At the r2SCAN meta-GGA level, orthorhombic AgCrMnO4 (space group Cmcm, no. 63) shows a largest spin moment on one atom of 4.430 μB.
At the DFT-LDA level, HfNi12Ga3 (space group P4/mmm) (+2% biaxial strain in the (001) plane) shows a largest spin moment on one atom of 0.000 μB, an energy relative to the unstrained cell of 5.018 meV/atom and a mean in-plane stress, positive in tension of 3.618 GPa.
According to DFT-LDA, spinel CoCr2O4 (space group Fd-3m) has a largest spin moment on one atom of 2.649 μB.
At the DFT (PBE) level, cubic Fe3Ga2C (space group P4_132, no. 213) shows a largest spin moment on one atom of 1.510 μB.
At the DFT (PBE) level, tetragonal MnHg2S3 (space group I-4m2, no. 119) (+0.5% equibiaxial strain in (100)) shows a largest spin moment on one atom of 4.288 μB.
At the DFT (PBE) level, tetragonal Sr2NiTeO6 (space group I4/m, no. 87) shows a largest spin moment on one atom of 1.695 μB.
At the PBE+U level, CaNi2F8 (space group I422) shows a largest spin moment on one atom of 1.130 μB.
According to HSE06 hybrid DFT, orthorhombic KRb3Ni2O4 (space group Amm2, no. 38) (+2.4% equibiaxial strain in (001)) has a largest spin moment on one atom of 1.414 μB.
At the DFT (PBE) level, orthorhombic Be7Nb3Ni4 (space group Cmcm, no. 63) shows a largest spin moment on one atom of 0.000 μB.
At the DFT (PBEsol) level, tetragonal CaNdV2O5 (space group P4/mmm, no. 123) (cell parameters taken from BaNdV2O5) shows a largest spin moment on one atom of 3.017 μB.
At the r2SCAN meta-GGA level, 2H-BaMnO3 (space group P6_3/mmc, no. 194) (FM state) shows a largest spin moment on one atom of 2.802 μB. Experimentally, BaMnO3 (P63/mmc) has an ordered moment of 1.31 μB (for Mn, 1.7 K, neutron powder diffraction).
At the PBE+U level, rhombohedral Cs2Ni3SnF12 (space group R-3m, no. 166) shows a largest spin moment on one atom of 1.840 μB.
According to PBE+U, monoclinic CoZrNb2O8 (space group P2, no. 3) has a largest spin moment on one atom of 2.740 μB.
At the DFT (PBE) level, perovskite YCrO3 (ferromagnetic (001) sheets with alternating magnetization) shows a largest spin moment on one atom of 2.302 μB and an energy relative to the ferromagnetic start of -28.50 meV per Cr atom. In the lab, YCrO3 (orthorhombic perovskite, Pnma) shows an ordered moment of 3 μB (for Cr, neutron diffraction).
According to BLYP, MnHI (space group P63/mmc) has a largest spin moment on one atom of 4.313 μB.
At the DFT (PBEsol) level, monoclinic Li4Co3OF8 (space group Cm, no. 8) (+2% biaxial (100) strain at constant perpendicular cell length) shows a largest spin moment on one atom of 2.544 μB, an energy relative to the unstrained cell of 4.670 meV/atom and a mean in-plane stress, positive in tension of 3.833 GPa.